With HSE, we obtain for Eu2AsCl [R-3m, No. 166] a HSE06 maximum zone-center phonon frequency without the non-analytical term correction of 164 1/cm, a dS/dΩ of the strongest Raman line with ω > 50 cm⁻¹ (HSE06) of 2350.6 10⁻⁹ per cm and steradian, a total Raman dS/dΩ (HSE06, non-LO modes with ω > 50 cm⁻¹) of 2589.4 10⁻⁹ per cm and steradian, a strongest-peak-to-total Raman area ratio A_peak/A_total (HSE06) of 91 % and a position of the strongest Raman peak (HSE06) of 118 1/cm.

Calculations on AgHg2GaS4 [I-42m, No. 121] with HSE yield a HSE06 maximum zone-center phonon frequency without the non-analytical term correction of 336 1/cm, a HSE06 differential Raman cross section per unit volume of the most intense peak between 150 and 450 cm⁻¹ of 1287.7 10⁻⁹ per cm and steradian, a HSE06 Raman efficiency summed over all non-longitudinal modes between 150 and 450 cm⁻¹ of 2059.0 10⁻⁹ per cm and steradian, an area of the most intense Raman band in the 150–450 cm⁻¹ range as a percentage of the full-spectrum area (HSE06) of 30 % and a dominant Raman peak position (HSE06, 150–450 cm⁻¹ window) of 246 1/cm.

With HSE06+D3, we obtain for Mg2P2Se6 [R-3, No. 148] a HSE06 maximum zone-center phonon frequency without the non-analytical term correction of 524 1/cm, a strongest IR line intensity normalized to the sum of all IR intensities, calculated with HSE06 of 57 %, an IR intensity of the strongest mode (HSE06) of 638 km/mol per formula unit, a volume-normalised total infrared band strength at the HSE06 level of 10.01 km/mol per Å³ and a ν (strongest IR line, HSE06) of 230 1/cm.

Calculations on Li3Zn3Ti6O16 [P2_1, No. 4] with HSE yield a HSE06 maximum zone-center phonon frequency without the non-analytical term correction of 745 1/cm, an IR intensity of the strongest mode (HSE06) of 2449 km/mol per formula unit, a volume-normalised total infrared band strength at the HSE06 level of 100.65 km/mol per Å³, a strongest IR line intensity normalized to the sum of all IR intensities, calculated with HSE06 of 8 % and a ν (strongest IR line, HSE06) of 316 1/cm.

Calculations on MgCrF6 [R-3, No. 148] with HSE (remark: relaxed again to a volume 8% larger than its try's) yield a HSE06 maximum zone-center phonon frequency without the non-analytical term correction of 680 1/cm, an IR intensity of the strongest mode (HSE06) of 1396 km/mol per formula unit, a volume-normalised total infrared band strength at the HSE06 level of 32.55 km/mol per Å³, a strongest IR line intensity normalized to the sum of all IR intensities, calculated with HSE06 of 41 % and a ν (strongest IR line, HSE06) of 601 1/cm.

Calculations on FeTi2O2(PO4)2 [P2_1/c, No. 14] with HSE yield a HSE06 maximum zone-center phonon frequency without the non-analytical term correction of 1164 1/cm, a dS/dΩ of the strongest Raman line with ω > 50 cm⁻¹ (HSE06) of 874.9 10⁻⁹ per cm and steradian, a total Raman dS/dΩ (HSE06, non-LO modes with ω > 50 cm⁻¹) of 1837.2 10⁻⁹ per cm and steradian, a strongest-peak-to-total Raman area ratio A_peak/A_total (HSE06) of 48 % and a position of the strongest Raman peak (HSE06) of 721 1/cm.

With HSE06+D3, we obtain for cadmium(II) selenide (CdSe) [P6_222, No. 180] a HSE06 maximum zone-center phonon frequency without the non-analytical term correction of 214 1/cm.

Calculations on Li3LaBi2 [P-3m1] with HSE yield a HSE06 maximum zone-center phonon frequency without the non-analytical term correction of 352 1/cm, an IR intensity of the strongest mode (HSE06) of 1056 km/mol per formula unit, a volume-normalised total infrared band strength at the HSE06 level of 16.93 km/mol per Å³, a strongest IR line intensity normalized to the sum of all IR intensities, calculated with HSE06 of 43 % and a ν (strongest IR line, HSE06) of 183 1/cm.

With HSE, we obtain for Cu2CdSiSe4 [I-42m, No. 121] a HSE06 maximum zone-center phonon frequency without the non-analytical term correction of 424 1/cm, a HSE06 differential Raman cross section per unit volume of the most intense peak between 150 and 450 cm⁻¹ of 2057.1 10⁻⁹ per cm and steradian, a HSE06 Raman efficiency summed over all non-longitudinal modes between 150 and 450 cm⁻¹ of 4937.2 10⁻⁹ per cm and steradian and an area of the most intense Raman band in the 150–450 cm⁻¹ range as a percentage of the full-spectrum area (HSE06) of 39 %.

Calculations on LaTiOSe2 [C2/m, No. 12] with HSE yield a HSE06 maximum zone-center phonon frequency without the non-analytical term correction of 538 1/cm, an IR intensity of the strongest mode (HSE06) of 1022 km/mol per formula unit, a volume-normalised total infrared band strength at the HSE06 level of 37.57 km/mol per Å³, a strongest IR line intensity normalized to the sum of all IR intensities, calculated with HSE06 of 28 % and a ν (strongest IR line, HSE06) of 430 1/cm.

Calculations on Cu2ZnSiTe2Se2 [C2, No. 5] with HSE yield a HSE06 maximum zone-center phonon frequency without the non-analytical term correction of 398 1/cm, an IR intensity of the strongest mode (HSE06) of 282 km/mol per formula unit, a volume-normalised total infrared band strength at the HSE06 level of 6.82 km/mol per Å³ and a strongest IR line intensity normalized to the sum of all IR intensities, calculated with HSE06 of 21 %.

Calculations on Ca2HgO3 [R-3m] with HSE yield a HSE06 maximum zone-center phonon frequency without the non-analytical term correction of 693 1/cm, a dS/dΩ of the strongest Raman line with ω > 50 cm⁻¹ (HSE06) of 415.1 10⁻⁹ per cm and steradian, a total Raman dS/dΩ (HSE06, non-LO modes with ω > 50 cm⁻¹) of 540.4 10⁻⁹ per cm and steradian, a strongest-peak-to-total Raman area ratio A_peak/A_total (HSE06) of 77 % and a position of the strongest Raman peak (HSE06) of 691 1/cm.

With HSE, we obtain for CsSmSe4 [P4/nbm, No. 125] a HSE06 maximum zone-center phonon frequency without the non-analytical term correction of 275 1/cm, a dS/dΩ of the strongest Raman line with ω > 50 cm⁻¹ (HSE06) of 4036.7 10⁻⁹ per cm and steradian, a total Raman dS/dΩ (HSE06, non-LO modes with ω > 50 cm⁻¹) of 6566.1 10⁻⁹ per cm and steradian, a strongest-peak-to-total Raman area ratio A_peak/A_total (HSE06) of 61 % and a position of the strongest Raman peak (HSE06) of 267 1/cm.

Calculations on delafossite silver iron oxide [R-3m, No. 166] with HSE yield a HSE06 maximum zone-center phonon frequency without the non-analytical term correction of 643 1/cm, an IR intensity of the strongest mode (HSE06) of 2118 km/mol per formula unit, a volume-normalised total infrared band strength at the HSE06 level of 58.50 km/mol per Å³, a strongest IR line intensity normalized to the sum of all IR intensities, calculated with HSE06 of 72 % and a ν (strongest IR line, HSE06) of 306 1/cm. In experiments on it, the highest zone-centre phonon is 645 cm⁻¹ (3R delafossite, single crystal, 300 K, Raman spectroscopy).

With HSE, we obtain for trirutile-type lithium hexafluoromolybdate(IV) [P4_2/mnm, No. 136] a HSE06 maximum zone-center phonon frequency without the non-analytical term correction of 639 1/cm.

With HSE, we obtain for Cu2ZnSiSeS3 [P1] a HSE06 maximum zone-center phonon frequency without the non-analytical term correction of 497 1/cm, an IR intensity of the strongest mode (HSE06) of 534 km/mol per formula unit, a volume-normalised total infrared band strength at the HSE06 level of 14.32 km/mol per Å³, a strongest IR line intensity normalized to the sum of all IR intensities, calculated with HSE06 of 24 % and a ν (strongest IR line, HSE06) of 491 1/cm.

Calculations on gallium monosulfide (GaS) [R3m, No. 160] with HSE06+D3 yield a HSE06 maximum zone-center phonon frequency without the non-analytical term correction of 376 1/cm, a dS/dΩ of the strongest Raman line with ω > 50 cm⁻¹ (HSE06) of 1999.4 10⁻⁹ per cm and steradian, a strongest-peak-to-total Raman area ratio A_peak/A_total (HSE06) of 58 %, a total Raman dS/dΩ (HSE06, non-LO modes with ω > 50 cm⁻¹) of 3454.3 10⁻⁹ per cm and steradian and a position of the strongest Raman peak (HSE06) of 198 1/cm. In the lab, GaS (3-layer polytype, R3m) shows a highest zone-centre phonon of 358.7 cm⁻¹ (nanostructure, Raman).

Calculations on Ni-diopside (CaNiSi2O6) with HSE yield a HSE06 maximum zone-center phonon frequency without the non-analytical term correction of 1052 1/cm, an IR intensity of the strongest mode (HSE06) of 1079 km/mol per formula unit, a volume-normalised total infrared band strength at the HSE06 level of 64.00 km/mol per Å³ and a strongest IR line intensity normalized to the sum of all IR intensities, calculated with HSE06 of 15 %.

Calculations on AgCuZnGeTe4 [I-4, No. 82] with HSE yield a HSE06 maximum zone-center phonon frequency without the non-analytical term correction of 229 1/cm, an IR intensity of the strongest mode (HSE06) of 215 km/mol per formula unit, a volume-normalised total infrared band strength at the HSE06 level of 3.24 km/mol per Å³ and a strongest IR line intensity normalized to the sum of all IR intensities, calculated with HSE06 of 29 %.

With HSE, we obtain for LaRhSbO6 [P312, No. 149] a HSE06 maximum zone-center phonon frequency without the non-analytical term correction of 691 1/cm, an IR intensity of the strongest mode (HSE06) of 3378 km/mol per formula unit, a volume-normalised total infrared band strength at the HSE06 level of 59.66 km/mol per Å³, a strongest IR line intensity normalized to the sum of all IR intensities, calculated with HSE06 of 46 % and a ν (strongest IR line, HSE06) of 488 1/cm.

With HSE, we obtain for Ag2PtF6 [P-31m, No. 162] a HSE06 maximum zone-center phonon frequency without the non-analytical term correction of 591 1/cm, an IR intensity of the strongest mode (HSE06) of 1009 km/mol per formula unit, a volume-normalised total infrared band strength at the HSE06 level of 13.32 km/mol per Å³, a strongest IR line intensity normalized to the sum of all IR intensities, calculated with HSE06 of 55 % and a ν (strongest IR line, HSE06) of 537 1/cm.

With HSE, we obtain for RbZnScTe3 [Cmcm, No. 63] a HSE06 maximum zone-center phonon frequency without the non-analytical term correction of 240 1/cm, a dS/dΩ of the strongest Raman line with ω > 50 cm⁻¹ (HSE06) of 749.5 10⁻⁹ per cm and steradian, a total Raman dS/dΩ (HSE06, non-LO modes with ω > 50 cm⁻¹) of 1741.1 10⁻⁹ per cm and steradian and a strongest-peak-to-total Raman area ratio A_peak/A_total (HSE06) of 43 %.

With HSE06+D3, we obtain for Cd3I2 [Fddd, No. 70] a HSE06 maximum zone-center phonon frequency without the non-analytical term correction of 213 1/cm.

With HSE, we obtain for nickel(II) selenate (NiSeO4) [Cmcm, No. 63] a HSE06 maximum zone-center phonon frequency without the non-analytical term correction of 971 1/cm, a dS/dΩ of the strongest Raman line with ω > 50 cm⁻¹ (HSE06) of 263.7 10⁻⁹ per cm and steradian, a total Raman dS/dΩ (HSE06, non-LO modes with ω > 50 cm⁻¹) of 730.2 10⁻⁹ per cm and steradian and a strongest-peak-to-total Raman area ratio A_peak/A_total (HSE06) of 36 %.